We ran r2SCAN meta-GGA on FeV2Si2 in P4/mbm (remark: doubtful) and found that its mean atomic volume is 12.6 Å3/atom.

We ran rev-vdW-DF2 on LaHBrI in P3m1 and found that its mean atomic volume is 27.4 Å3/atom.

We ran GGA-PBEsol on Ca8Pd5AuZn2 in Fmm2 (ordered, space group Fmm2, 17% unlike pairs) and found that its mean atomic volume is 23.6 Å3/atom.

We ran GGA-PBEsol on Fe5Pt4 in I4/mmm (treated as non-magnetic) and found that its mean atomic volume is 12.2 Å3/atom.

We ran WC on VNi in P4/mmm and found that its mean atomic volume is 11.5 Å3/atom.

We ran r2SCAN meta-GGA on Sr3Ga3Ge2TaO14 in P321 (+2% equibiaxial strain in (0001)) and found that its mean atomic volume is 13.9 Å3/atom.

When MoZn in I4/mmm (+1% equibiaxial strain in (100)) is calculated with r2SCAN+rVV10, the mean atomic volume is 14.9 Å3/atom.

When InScSe2 in P4/mmm is calculated with PET-OMat-S (machine-learned potential), the mean atomic volume is 24.1 Å3/atom.

We ran GGA-PBEsol on Sr5CaLi4 in P4/mmm and found that its mean atomic volume is 38.7 Å3/atom.

When BiCoO3 in R3m is calculated with GGA-PBEsol (remark: doubtful), the mean atomic volume is 11.2 Å3/atom.

Experiment gives GeO2 (P42/mnm) a volume of 9.20 Å³/atom (diffraction). We ran r2SCAN meta-GGA on alpha-PbO2-type GeO2 in Pbcn and found that its mean atomic volume is 9.2 Å3/atom.

When MoCu2B4 in Immm (+0.75% [010] uniaxial strain) is calculated with GGA-PBEsol, the mean atomic volume is 8.8 Å3/atom.

When K2AuCuTe2 in C2/m is calculated with PET-OMat-S+D3(BJ) (machine-learned potential), the mean atomic volume is 33.8 Å3/atom.

When TaCo in Pnma is calculated with r2SCAN+rVV10, the mean atomic volume is 14.0 Å3/atom.

We ran PET-MAD-S 1.6+D3(BJ) (machine-learned potential) on SnS2 in Fd-3m (at 1 GPa) and found that its mean atomic volume is 22.6 Å3/atom.

When Zr5Se4 in I4/m (-2% [110] uniaxial strain) is calculated with PET-MAD-S 1.6 (machine-learned potential), the mean atomic volume is 22.2 Å3/atom.